Calculated properties

Compound & Symmetry & System & Method & Remark & Result & experiment \\
\hline
kesterite copper zinc germanium sulfide & #82 & gap: own, wavelength: 589, thickness: 500 & r2SCAN with independent particles and r2SCANh's gap & - & variation of the optical absorption onset with polarisation 0.09 eV; α at λ = 589 nm 3.36 per μm; photovoltaic efficiency limit for an absorber thickness of 500 nm 23.9 %; high-frequency dielectric constant ε$_∞$ in the independent-particle approximation 7.23 & Cu2ZnGeS4 (phase not stated): electronic permittivity 6.3 (Sellmeier extrapolation to infinite wavelength, spectroscopic ellipsometry) \\
Cu2CdSiSeS3 & Cm & - & r2SCAN+rVV10 & - & maximum acousto-optical figure of merit n⁶p²/(ρv³) for longitudinal sound waves 13.00 10⁻¹⁵ s³/kg; Brillouin figure (n⁷p²/ρv)_max 401 10⁻⁹ m² s/kg; mean refractive index change per unit pressure -0.24 10⁻³ per GPa; maximum stress-optic coefficient 36.56 per TPa & - \\
Ba$_2$IrO$_5$ & #62 & temperature: 600 & r²SCAN & - & Γ$_{4ph}$/Γ$_{total}$ of heat-carrying phonons at 600 K (r2SCAN, BTE) 18.0 %; phonon mean free path at which the normalized cumulative κ$_L$ reaches 0.5 (BTE with r2SCAN, T = 600 K) 6.8 nm & - \\
Pd$_4$Te & #43 & - & r²SCAN & - & formation energy per atom -0.2 eV per atom & - \\
Heusler ScNi$_2$In & - & - & r²SCAN & - & formation energy per atom -0.5 eV per atom & - \\
Be$_3$Si$_9$B$_{36}$C & #160 & - & r²SCAN & - & bulk modulus B 165 GPa & - \\
HgSn$_3$SbP & #11 & - & r2SCAN+rVV10, from the optical spectrum & - & ħω_p (Drude) 3.70 eV & - \\
K$_2$Ag$_2$In & #71 & - & r²SCAN & - & difference in %R between polarizations (λ = 633 nm) 65 points; ⟨ε$_2$^inter⟩ (λ = 800–2500 nm) 12.0; mean absorption cross section per unit volume of a small sphere in water at wavelengths from 700 to 1350 nm 4.9 μm² per μm³; mean absorption cross section per unit volume of a small sphere in water at wavelengths from 400 to 700 nm 36.0 μm² per μm³ & - \\
Ta6AlC4 & Cmcm & - & r²SCAN & - & formation energy per atom -0.6 eV per atom & - \\
yttrium sulfide & #12 & - & r²SCAN & - & shear modulus of elasticity 25 GPa; tensile modulus 64 GPa & - \\
MnFeCo$_6$ & #38 & - & r²SCAN & - & V/N 11 Å^3/atom & - \\
forsterite (Mg2SiO4) & Pnma & temperature: 300 & Boltzmann equation in r2SCAN & - & average κ$_L$ (r2SCAN, 300 K) 10.77 W/mK; lowest directional κ$_L$ at 300 K (r2SCAN, phonon BTE) 6.49 W/mK; κ$_L$ anisotropy (max/min) at 300 K from the r²SCAN phonon BTE 2.13; r2SCAN BTE mode-averaged phonon linewidth normalized by frequency at 300 K 1.19 %; fractional contribution of intermode tunnelling to κ$_{ph}$ at T = 300 K from the phonon Boltzmann equation in r2SCAN 4.87 % & thermal conductivity 0.034 W/(cm K) (ceramic, 298 K, sintered, bulk density 2.8 g/cm3) \\
double perovskite Ba$_2$LuNbO$_6$ & - & - & r²SCAN & - & total magnetic moment per atom 0.0 μB per atom & - \\
LaPrS$_3$ & #62 & - & r2SCAN+rVV10 & - & maximum directional lattice thermal conductivity at 300 K from the Boltzmann transport equation with r2SCAN 4.20 W/mK & - \\
TiGe$_2$O$_6$ & #136 & - & r2SCANh & - & calculated direct gap E$_g$^dir 2.93 eV; calculated band gap including spin-orbit coupling 2.93 eV; crystal density 5.56 g/cm3; E$_{hull}$ (compound itself excluded from the hull) 35 meV atom⁻¹ & - \\
silver indium telluride & #122 & - & r2SCAN+rVV10 & - & κ$_L$ along a at 300 K (BTE, r2SCAN) 1.54 W/mK; lattice thermal conductivity along the b axis at 300 K (BTE, r2SCAN) 1.54 W/mK; phonon thermal conductivity along the c axis at 300 K from r2SCAN Boltzmann transport calculations 1.67 W/mK; phonon mean free path at which the normalized cumulative κ$_L$ reaches 0.5 (BTE with r2SCAN, T = 300 K) 91.1 nm; r2SCAN-BTE orientationally averaged lattice thermal conductivity at 300 K in the isotopically pure limit 1.59 W/mK; Γ$_{4ph}$/Γ$_{total}$ of heat-carrying phonons at 300 K (r2SCAN, BTE) 35.6 % & thermal conductivity 1.55 W/(m K) (chalcopyrite), thermal conductivity 1.57 W/(m K) (polycrystal, 295 K, less the electrons' part, laser flash) \\
zircon-type thulium vanadate & - & - & GGA-PBEsol & 4f moments left out & total magnetic moment per atom 0.0 μB per atom & - \\
KAgO & #139 & - & r²SCAN & without LO-TO splitting & highest optical phonon frequency at Γ 502 cm^-1 & - \\
Pt5Se4 & I4/m & - & G0W0@r2SCAN & - & G0W0 electron lifetime at 2 eV 5.3 fs; mean free path for inelastic scattering of 2 eV electrons at the G0W0 level 1.6 nm; mean free path for inelastic scattering of 5 eV electrons at the G0W0 level 1.3 nm; inelastic lifetime τ of 2 eV holes in the G0W0 approximation 5.0 fs; inelastic mean free path (IMFP) of 2 eV holes from G₀W₀ 0.8 nm & - \\
Zr2Se3 & C2/m & (010) surface & r2SCAN+rVV10 & - & γ$_{surf}$ 0.7 J/m² & - \\
chalcopyrite magnesium germanium phosphide & - & - & r²SCAN & - & maximum directional lattice thermal conductivity at 300 K from the Boltzmann transport equation with r2SCAN 25.86 W/mK; r2SCAN gain in phonon thermal conductivity at 300 K with all elements monoisotopic 5.6 % & - \\
RbAg3Al2 & P6/mmm & - & r²SCAN & - & formation energy per atom 0.0 eV per atom & - \\
ferroelectric orthorhombic hafnium oxide & - & - & DD-RSH-CAM with spin-orbit coupling & - & calculated band gap 7.1 eV & HfO2 (phase not stated): band gap 5.65 eV (300 K) \\
BeCN$_2$ & #119 & - & an optimally tuned hybrid & - & calculated band gap 6.3 eV & - \\